Ga2AlAs3 (space group Cm) by WC → cell volume per atom 23 Å^3/atom
VMn6AgO12 (space group R-3) by PBE+U → cell volume per atom 11 Å^3/atom
CdPbSTe (space group R3m) by PBE → cell volume per atom 36 Å^3/atom
TaZrHf6N8 (space group Fmm2), under biaxial strain of +2% in the (100) plane by PBEsol → cell volume per atom 12 Å^3/atom
FeSi-type RuGe, -3% uniaxial strain parallel to [110] by PBEsol → cell volume per atom 14 Å^3/atom
HfRhGe (space group P-62m), -1% uniaxial strain along [0001] by MACE-MPA-0 (machine-learned potential) → cell volume per atom 17 Å^3/atom
InBN2 (space group R3m), at p = 2 GPa by r²SCAN → cell volume per atom 10 Å^3/atom
ordered PbTi0.5Hf0.5O3 (space group Amm2) by MACE-MPA-0 (machine-learned potential) → cell volume per atom 14 Å^3/atom
YGaAs2 (space group P3m1), at 4 GPa by vdW-DF-C09 → cell volume per atom 26 Å^3/atom
ordered PbS0.4Se0.6 (space group R-3m), +1% uniaxial strain parallel to [11-20] by PET-OMat-S (machine-learned potential) → cell volume per atom 29 Å^3/atom
SnTiPbSrO6 (space group I-4m2) by PBE → cell volume per atom 13 Å^3/atom
Ni3Pb2S2 (space group R-3m), -2% biaxial strain in the (0001) plane by PBEsol → cell volume per atom 17 Å^3/atom; vs experiment: unstrained Ni3Pb2S2 (R-3m): volume = 17.51 Å³/atom (diffraction)